Within PET-OMat-S (machine-learned potential), orthorhombic AlB₃As₄ [No. 44] (remark: doubtful: it includes the strain energy of another functional's geometry) is found to have an enthalpy of formation of 0.54 eV atom⁻¹. Within DFT-r2SCAN, α-cristobalite silica [No. 92] (+2.4% biaxial strain in the (001) plane) is found to have a calculated electronic band gap of 6.01 eV. In experiments on unstrained SiO2 (phase not stated), the band gap is 9.0 eV (indirect). Within DFT-r2SCAN, ScPb2NbO6 [Pmm2] (remark: doubtful) is found to have a me* of 1.02 m_e. Within DFT-PBE, tetragonal Zr₂Ru₅FeB₂ [No. 127] is found to have an enthalpy of formation of -0.51 eV atom⁻¹. Within DFT-PBEsol, B3 beryllium sulfide is found to have a static dielectric constant ε0 of 7.3. Within DFT-PBE, monoclinic CdZn₃O₄ [No. 8] (+1.5% biaxial strain in the (001) plane) is found to have an E_strain of 2.664 meV per atom and an avg. in-plane stress (+ = tension) of 2.250 GPa. monoclinic Zr₄PtZn [No. 12] was studied in DFT-PBEsol, where its shortest Zn nearest-neighbour distance equals 2.876 Å and its distance from zinc to the furthest atom in its first coordination sphere equals 2.883 Å. Within DFT-r2SCAN, orthorhombic In₂Al₂AsSb₃ [No. 44] (at 0.5 GPa) is found to have an a-axis length of 5.700 Å, a b lattice parameter of 5.801 Å, a cell length c of 11.98 Å, a ρ_calc of 6.066 g cm⁻³ and an avg. NN distance rNN of 2.746 Å. Within MACE-MPA-0 (machine-learned potential), orthorhombic W₂IrPt [No. 25] is found to have an enthalpy of formation of -0.27 eV atom⁻¹. Within DFT-r2SCAN, chalcopyrite lithium indium telluride is found to have an enthalpy of formation of -0.79 eV atom⁻¹. Within CHGNet 0.3.0 (machine-learned potential), rhombohedral Zn₂ScAl₃O₈ [No. 166] (+1.6% biaxial strain in the (0001) plane, other dimensions held) is found to have an E_strain of 5.372 meV per atom and an avg. in-plane stress (+ = tension) of 5.151 GPa. fluorite calcium fluoride (+1% uniaxial strain along [001]) was studied in r²SCAN+D3(BJ), where its E_strain equals 0.597 meV per atom and its σ_uniaxial (tensile > 0) equals 1.506 GPa. Within DFT-r2SCAN, Cd4Te3Se [P-43m] is found to have a V/N of 33.6 Å³/atom. Within MACE-MPA-0 (machine-learned potential), monoclinic RuMn₃O₈ [No. 6] (+1.6% uniaxial strain along [100]) (remark: not the ground state) is found to have a V/N of 11.3 Å³/atom. CuAlO2 [P4/mmm] was studied in DFT (LDA), where its V/N equals 10.0 Å³/atom. Experimentally, CuAlO2 (R-3m) has a volume of 10.04 Å³/atom (diffraction). vacancy-ordered double perovskite Cs₂PdI₆ (+2% uniaxial strain along [110]) was studied in DFT-HSE06, where its calculated direct band gap equals 0.511 eV. Within DFT-r2SCAN, orthorhombic InGaSeTe [No. 69] (+0.75% biaxial strain in the (001) plane) is found to have an a-axis length of 6.634 Å, a b lattice parameter of 11.85 Å, a cell length c of 11.83 Å, a ρ_calc of 5.590 g cm⁻³, an avg. NN distance rNN of 2.712 Å and a shortest Ga nearest-neighbour distance of 2.441 Å. monoclinic Ba₂CoGaF₉ [No. 4] was studied in PBE+U, where its largest atomic spin magnetic moment equals 2.780 μ_B. orthorhombic In₃P₂Sb [No. 44] was studied in PET-OMat-S (machine-learned potential), where its softest optical mode frequency at q = 0 (negative if unstable) equals 48.88 1/cm. orthorhombic ZrNbSiGe [No. 25] was studied in DFT-PBEsol, where its ρ_calc equals 6.936 g cm⁻³, its avg. NN distance rNN equals 2.654 Å, its a-axis length equals 3.725 Å, its b lattice parameter equals 7.702 Å, its cell length c equals 4.754 Å and its mean bond length between the Zr site and its 11 nearest neighbours equals 2.901 Å. Within DFT-PBE, trigonal EuCd₂Sb₂ [No. 164] (at 6 GPa) (remark: doubtful) is found to have an electronic DOS in a window of about ±0.2 eV centered on the Fermi energy of 0.237 states/eV per atom and a spin polarisation in the vicinity of the Fermi level of 78.40 %. Within WC, half-Heusler ScNiBi [F-43m] is found to have an isotropic shear modulus μ (Hill approximation) of 60.18 GPa, a modulus of elasticity (Hill average) of 150.8 GPa, an elastic tensor component C11 of 189.4 GPa, an elastic tensor component C12 of 57.80 GPa and an elastic tensor component C44 of 56.69 GPa. A 2D sheet of tungsten disulfide (on the lattice of WSe2) was studied in rev-vdW-DF2, where its electron affinity (EA) equals 4.72 eV. Within DFT-PBE, chalcopyrite copper aluminum ditelluride (+2.4% uniaxial strain along [110]) is found to have a V/N of 28.4 Å³/atom.